SrMoO3 (space group Imma) by r2SCAN → formation enthalpy -2.66 eV/atom [experiment: SrMoO3 (Pm-3m): formation enthalpy = -306 kcal/mol (298 K)]
Ca4PtAu (space group P4/mmm) by LDA (remark: doubtful: it includes the strain energy of another functional's geometry) → formation enthalpy -0.65 eV/atom
PdAgSn2 (space group P-3m1) by HSE06 (remark: doubtful: it includes the strain energy of another functional's geometry) → formation enthalpy -0.28 eV/atom
BiSb3Se2Te4 (space group Pm) by TM (remark: doubtful: it includes the strain energy of another functional's geometry) → formation enthalpy -0.23 eV/atom
Ca4RuO6 (space group R-3c) by optB88-vdW (remark: doubtful: it includes the strain energy of another functional's geometry) → formation enthalpy -2.86 eV/atom
Sc3Sn3Si2 (space group P-62m) by HSE06 (remark: doubtful: it includes the strain energy of another functional's geometry) → formation enthalpy -0.46 eV/atom
CsRbTc2F12 (space group R-3m) by vdW-DF-C09 → formation enthalpy -2.52 eV/atom
MoVS3Te (space group P3m1) by TM (remark: doubtful: it includes the strain energy of another functional's geometry) → formation enthalpy -0.79 eV/atom
AlVNb2O8 (space group Cm) by PBEsol → formation enthalpy -2.77 eV/atom
orthorhombic calcium zirconate (space group Pnma) by r2SCAN → formation enthalpy -3.60 eV/atom [experiment: formation enthalpy = -1767 kJ/mol (298 K, Kubaschewski's thermochemical tables)]
Nb6AgHg3 (space group Amm2) by LDA (remark: doubtful: it includes the strain energy of another functional's geometry) → formation enthalpy 0.06 eV/atom
ZnOsF6 (space group P3) by SOGGA → formation enthalpy -1.72 eV/atom
pseudobrookite-type aluminum titanate by LAK (remark: doubtful: it includes the strain energy of another functional's geometry) → formation enthalpy -3.34 eV/atom [experiment: formation enthalpy = -2607.1 kJ/mol (rhomb, 298 K)]
Rb2OsO4 (space group I-42m) by MACE-MPA-0 (machine-learned potential) (remark: doubtful: it relaxed to a cell whose proportions differ from the given one's by over 8%) → formation enthalpy -1.51 eV/atom
Y2CoNi3Si2Ge2 (space group I212121) by PET-OMat-S (machine-learned potential) → formation enthalpy -0.74 eV/atom
ZrTi2WC4 (space group C2/m) by PET-OMat-S (machine-learned potential) → formation enthalpy -0.67 eV/atom